Computed values

Mn6CoNi (P-6m2, no. 187)
functional: v2-sregTM
remark: doubtful
electronic DOS in a window of about ±0.2 eV centered on the Fermi energy: 1.128 states/eV per atom
spin polarisation in the vicinity of the Fermi level: 5.61 %
maximum local spin moment: 0.686 Bohr magnetons

MgNbOsAl (F-43m)
functional: PBEsol
lowest zone-centre optic mode frequency (negative when imaginary): 170.8 cm-1
birefringence Δn (n_e − n_o): 0.000

Sc2AlSb (Cmcm, no. 63)
functional: PBEsol
K_0: 69 GPa

CoTi2S4 (C2/m, no. 12), under 4 GPa
functional: r2SCAN
maximum first-shell bond length around titanium: 2.462 angstrom
relative volume variation: -3.419 %

Ni8Cd (I4/mmm, no. 139)
functional: LDA
remark: doubtful: it includes the strain energy of another functional's geometry
ΔE_f: 0.09 eV atom⁻¹

MnCo2Pd9 (P4/mmm, no. 123)
functional: PBEsol
mass per unit volume: 11.23 g/cm3
nearest-neighbor distance averaged over all atoms: 2.688 angstrom
lattice parameter a: 3.815 angstrom
unit-cell edge length c: 11.48 angstrom
average distance from the Pd site to its 12 nearest neighbors: 2.701 angstrom

Ge6SSe3Te2 (P3m1), +3% biaxial strain in the (0001) plane, other dimensions held
functional: HSE06
nearest-neighbor distance averaged over all atoms: 2.718 angstrom
shortest bond length from Ge to its first coordination sphere: 2.620 angstrom

hexagonal Laves phase Mn2Co3Ge (P63/mmc, no. 194), -1.5% isotropic strain within the (11-20) plane
functional: PBEsol+DMFT
maximum long-time d-shell magnetic moment in the paramagnetic phase: 3.571 Bohr magnetons
largest instantaneous d-shell moment m_inst: 3.724 Bohr magnetons

Au5Mn2Sb (I4/mmm, no. 139)
functional: PBEsol
ΔE_f: 0.03 eV atom⁻¹

NaCaYF6 (P3, no. 143)
functional: PBEsol
cell volume per atom: 12.0 Å3/atom

NiCoSn4 (I422, no. 97)
functional: PBEsol
mass per unit volume: 9.117 g/cm3
nearest-neighbor distance averaged over all atoms: 2.715 angstrom
lattice parameter a: 6.303 angstrom
unit-cell edge length c: 5.432 angstrom
average distance from the Ni site to its 10 nearest neighbors: 2.715 angstrom

HfNbCSi (R3m)
functional: PBEsol
cell volume per atom: 14.5 Å3/atom

Au5Zn (P-62m)
functional: TPSS
electronic DOS in a window of about ±0.2 eV centered on the Fermi energy: 0.279 states/eV per atom

ordered Mg0.5Zn0.5O (R-3m, no. 166)
functional: r2SCAN
theoretical E_g (direct): 3.709 eV
experiment: Mg0.5Zn0.5O (alloy, P63mc): band gap 4.5 eV (film)

PtCuAl2 (Imm2, no. 44)
functional: MACE-MPA-0 (machine-learned potential)
remark: without LO-TO splitting
top zone-centre optical mode: 334 cm-1

HfSnSi2O8 (I-4m2, no. 119)
functional: vdW-DF2
cell volume per atom: 11.6 Å3/atom